DFT results

tetragonal KGaSnS4 (I-4), under biaxial strain of +1.5% in the (001) plane by r²SCAN -> lattice constant a 6.876 Å, lattice constant c 8.541 Å, density 2.926 g/cm³, mean distance to the nearest neighbour 2.436 Å, shortest distance from K to its first shell of neighbours 3.149 Å, longest distance from K to its first shell of neighbours 3.149 Å; vs experiment: unstrained KGaSnS4 (cubic, Pa-3): density 3.19 g/cm³ (X-ray density)
monoclinic As2SSe2 (C2/m) by r2SCAN+D3(BJ) -> lattice constant a 13.71 Å, lattice constant b 3.670 Å, lattice constant c 9.440 Å, density 4.779 g/cm³, mean distance to the nearest neighbour 2.393 Å, β of the conventional cell 96.02 °
trigonal Al2NP (P3m1), under biaxial strain of -0.8% in the (11-20) plane by r²SCAN -> lattice constant a 3.447 Å, lattice constant c 5.709 Å, density 2.778 g/cm³, mean distance to the nearest neighbour 2.011 Å, shortest distance from P to its first shell of neighbours 2.236 Å, longest distance from P to its first shell of neighbours 2.342 Å
tetragonal Mg2ScSn (P4/mmm) by r²SCAN -> lattice constant a 4.356 Å, lattice constant c 4.568 Å, density 4.066 g/cm³, mean distance to the nearest neighbour 3.080 Å
vacancy-ordered double perovskite cesium tellurium chloride by HSE06 -> lattice constant a 10.73 Å, density 3.260 g/cm³, mean distance to the nearest neighbour 2.818 Å; vs experiment: a = 10.47 Å (K2PtCl6 type (J1_1)), density 3.5 g/cm³
hexagonal AgCuFe2O4 (P-6m2) by PBEsol -> lattice constant a 2.796 Å, lattice constant c 12.07 Å, density 7.051 g/cm³, mean distance to the nearest neighbour 1.909 Å
TaIrPtNi (I-4m2) by r²SCAN -> lattice constant a 3.890 Å, lattice constant c 7.571 Å, density 18.17 g/cm³, mean distance to the nearest neighbour 2.714 Å
cubic TaMn (Pm-3m) by r²SCAN -> lattice constant a 3.048 Å, density 13.83 g/cm³, mean distance to the nearest neighbour 2.640 Å
Sc3AsS2 (P-3m1) by r²SCAN -> lattice constant a 3.753 Å, lattice constant c 9.160 Å, density 4.071 g/cm³, mean distance to the nearest neighbour 2.642 Å
orthorhombic CsRb3Sr2Ca2As4 (Fmm2), under an applied pressure of 1.5 GPa by r²SCAN -> lattice constant a 10.39 Å, lattice constant b 10.39 Å, lattice constant c 15.81 Å, density 3.674 g/cm³, mean distance to the nearest neighbour 3.139 Å, shortest distance from Rb to its first shell of neighbours 3.400 Å
rhombohedral NaTaN2 (R-3m), under an applied pressure of 2.5 GPa by r²SCAN -> lattice constant a 3.113 Å, lattice constant c 16.71 Å, density 8.241 g/cm³, mean distance to the nearest neighbour 2.194 Å, shortest distance from Ta to its first shell of neighbours 2.103 Å, longest distance from Ta to its first shell of neighbours 2.103 Å; vs experiment: NaTaN2 (R-3m) at ambient pressure: a = 3.13, c = 17.013 Å (293 K, powder X-ray diffraction)
rhombohedral Co2AgSn4 (R-3m) by r²SCAN -> lattice constant a 4.170 Å, lattice constant c 27.25 Å, density 8.507 g/cm³, mean distance to the nearest neighbour 2.618 Å
orthorhombic Ca2SnO4 (calcium orthostannate) (Pbam) by r²SCAN -> lattice constant a 5.745 Å, lattice constant b 9.713 Å, lattice constant c 3.266 Å, density 4.790 g/cm³, mean distance to the nearest neighbour 2.154 Å, shortest distance from Ca to its first shell of neighbours 2.352 Å; vs experiment: a = 5.754, b = 9.702, c = 3.266 Å (diffraction, on the paper's own axes)
rhombohedral MgPSe3 (R-3) by HSE06+D3 -> lattice constant a 6.372 Å, lattice constant c 20.65 Å, density 4.010 g/cm³, mean distance to the nearest neighbour 2.294 Å, mean distance from P to its 4 nearest neighbours 2.189 Å; vs experiment: a = 6.404, c = 20.194 Å (single crystal, single-crystal X-ray diffraction)
triclinic SrAgI5Br (P1) by PBEsol -> lattice constant a 4.881 Å, lattice constant b 8.043 Å, lattice constant c 8.316 Å, density 4.676 g/cm³, mean distance to the nearest neighbour 2.808 Å
BaMgLa2O5 (Immm) by r²SCAN -> lattice constant a 3.889 Å, lattice constant b 6.054 Å, lattice constant c 11.90 Å, density 6.155 g/cm³, mean distance to the nearest neighbour 2.294 Å